How well do first-principles methods describe LaAu2Si2 (I4/mmm)?

Lattice constant a. Calculations give 4.387 Å with PBE, 4.371 Å with r²SCAN and 4.32 Å with PBEsol. In the lab it is 4.337 Å (diffraction).

Volume. Calculations give 19.81 Å³/atom with PBE, 19.45 Å³/atom with HSE06, 19.06 Å³/atom with PBEsol, 19.35 Å³/atom with SOGGA, 19.04 Å³/atom with TM, 19.22 Å³/atom with vdW-DF-cx, 19.79 Å³/atom with PET-OMat-S (machine-learned potential), 19.91 Å³/atom with SevenNet-0 (machine-learned potential), 22.01 Å³/atom with vdW-DF2, 19.48 Å³/atom with PET-MAD-S 1.6 (machine-learned potential), 19.59 Å³/atom with r²SCAN, 19.08 Å³/atom with MS0, 19.85 Å³/atom with CHGNet 0.3.0 (machine-learned potential) and 20.14 Å³/atom with optPBE-vdW. Measurements give 19.15 Å³/atom (diffraction).

Lattice constant c. Calculations give 10.29 Å with PBE, 10.25 Å with r²SCAN and 10.01 Å with PBEsol. In the lab it is 10.18 Å (diffraction).